GW (G0W0 from r2SCAN) gives KMgHF2 in P4/mmm (start: r²SCAN) a computed band gap of 9.68 eV.
HSE predicts that SiNCl in Pmmn has a computed band gap of 3.28 eV.
HSE06+D3 predicts that the scandium tin tantalum oxide ScSn2TaO6 in No. 146 has a computed band gap of 2.52 eV.
HSE gives the barium magnesium fluoride BaMgF4 in No. 36 a computed band gap of 9.44 eV. In the lab, it shows an optical gap of 9.5 eV (absorption onset from transmission and excitation spectra).
r²SCAN gives LaBi2O4I in No. 123 a computed band gap of 1.58 eV.
HSE gives TlSnSeCl in No. 59 a computed band gap of 1.28 eV.
HSE predicts that the francium magnesium fluoride FrMgF3 in No. 221 has a computed band gap of 7.82 eV.
G0W0 with spin-orbit coupling gives TeO2 in No. 62 a computed band gap of 4.41 eV. Experiment gives TeO2 (P41212) an optical gap of 3.5 eV.
optB86b-vdW gives W2TcAsSe5 in No. 8 a computed band gap of 0.87 eV.
HSE predicts that the calcium tin selenide Ca3SnSe4 in No. 123 has a computed band gap of 0.65 eV.
HSE predicts that SiI2 in No. 166 has a computed band gap of 2.16 eV.
DD-r2SCANH with spin-orbit coupling predicts that LaCd2SbO6 in No. 146 has a computed band gap of 4.40 eV.